Calculated properties

| formula | symmetry | system | functional | remark | result | experiment |
|---|---|---|---|---|---|---|
| Zr₂ScKO₆ | Pmm2 | - | DFT-PBE | doubtful | hole effective mass mh* harmonically averaged over directions 1.987 mₑ | - |
| YMoSe3 | P3m1 | - | DFT-PBE | - | net spin moment 0.25 μ_B/atom | - |
| PtPd2NiGe4 | Pm | -0.5% biaxial strain in the (001) plane | PET-OMat-S (machine-learned potential) | - | atomic volume 15.9 Å³/atom | - |
| Co₃HfB₂ | P6/mmm | - | DFT-r2SCAN | - | atomic volume 10.1 Å³/atom | volume 10.27 Å³/atom (diffraction) |
| InTe | Fm-3m | +0.5% biaxial strain in the (001) plane | DFT (LDA) | - | electronic density of states near the Fermi level (within about 0.2 eV) 0.429 states/eV per atom; strain-induced change in total energy 0.302 meV atom⁻¹; average in-plane normal stress (+ tensile, − compressive) 0.537 GPa | - |
| InS | - | sheet, +4.5% uniaxial strain along a shortest lattice vector, other dimensions held | DFT-PBEsol | without LO-TO splitting | maximum zone-center phonon frequency (no LO-TO splitting) 277 cm^-1 | - |
| Al₂GaInSb₄ | P4̄m2 | +2% [110] uniaxial strain, lateral dimensions fixed | HSE06@PBE | - | computed band gap Eg 0.74 eV | - |
| GeSi2N4 | Cc | -0.8% uniaxial strain along [010] | DFT-PBE | - | first-shell Si bond distance (max.) 1.785 Å; mean strain normal to the load axis 0.203 % | - |